Simulation summary

BeCo2OF4 [I41/amd, tetragonal] by r²SCAN+U -> magnetic moment 0.00 μB/atom
NH4HPBr3 [P-1] by r²SCAN+D4 -> volume 17.8 Å³/atom
ScGa intermetallic [P4/mmm, tetragonal] by r²SCAN -> formation energy -0.64 eV/atom
Ho5O5Br3Cl2 [P4/n, tetragonal] by r²SCAN+rVV10 -> volume 20.5 Å³/atom
barium rhodium oxide BaRh4O8 [C2/m, monoclinic] by r²SCAN -> volume 11.6 Å³/atom
MgMnCoNi intermetallic [F-43m, cubic] by r²SCAN -> density 6.48 g/cm³, cohesive energy 3.62 eV/atom, states at Fermi level 0.71 per eV per atom
Zr6Fe13Sb [I4/mcm] by r²SCAN (remark: the magnetic order is undecided) -> largest atomic moment 2.82 μB, magnetisation 1.09 T, size of the spin polarisation at Fermi level 8 %, lead of parallel spins over the best other order 0.0 meV per magnetic atom
LaICl [C2/m, monoclinic] by r²SCAN (remark: the magnetic order is undecided) -> largest atomic moment 0.34 μB, magnetisation 0.00 T, lead of parallel spins over the best other order 0.0 meV per magnetic atom
cesium titanium tin oxide Cs2TiSn3O9 [P63/m, hexagonal] by r²SCANh -> formation energy -1.99 eV/atom
iron(II) oxide [P42/m, tetragonal] by r²SCAN+U -> formation energy -1.29 eV/atom [measured: FeO (Fm-3m): formation enthalpy -272 kJ/mol (powder, tabulated thermochemical value)]
KLaO2 [R-3m] by G0W0 with the Bethe-Salpeter equation (from r²SCAN) -> calculated optical gap by G0W0 and the Bethe-Salpeter equation 5.18 eV, energy of the lowest direct exciton by G0W0 and the Bethe-Salpeter equation 5.18 eV, calculated binding energy of the exciton that the optical gap counts 0.67 eV
potassium tetrafluoroborate [F-43m, cubic] by PBE -> density 1.07 g/cm³, energy above competing phases 54 meV/atom, cohesive energy 4.93 eV/atom [measured: KBF4 (orthorhombic, Pnma): density 2.498 g/cm³ (293 K)]